Calculated properties

Crystal; Space group; Case; Method; Remark; Result; expt.
ScSbTe3; -; Zn substituting for Sc in a sheet, 1 in 4; GGA-PBE; doubtful; work function φ 5.34 eV; -
hexagonal TaNb3C4 (tantalum niobium carbide); P-6m2; neutral Nb interstitial (Nb_i), 32-atom cell, from the pure elements; PET-OMat-S (machine-learned potential); -; formation enthalpy 3.54 eV; -
B2 WMo; Pm-3m; -; EAM (force field); -; atomic volume 15.9 Å³ per atom; -
chalcopyrite LiGaTe2; -; Al-for-Ga substitution (Al_Ga), 1 in 10; r²SCAN; -; substitution energy -0.44 eV; -
orthorhombic NbWTe4 (niobium tungsten telluride); Pmn21; two-dimensional crystal, 2 layers; DFT-LDA; -; work function φ 4.98 eV; -
cubic Cd4TeSe3; P-43m; -; GGA-PBE; doubtful: it includes the strain energy of another functional's geometry; formation energy referenced to the F-43m phases of CdTe and CdSe 10.75 meV atom⁻¹; -
tetragonal LaC2; I4/mmm; -; GGA-PBE; -; atomic volume 17.1 Å³ per atom; volume = 16.95 Å³/atom (diffraction)
AlB2-type TiB2; -; neutral B vacancy (V_B), 24-atom cell; r²SCAN; -; D(E) averaged from about 0.4 eV below to about 0.4 eV above E_F 0.249 states/eV per atom; -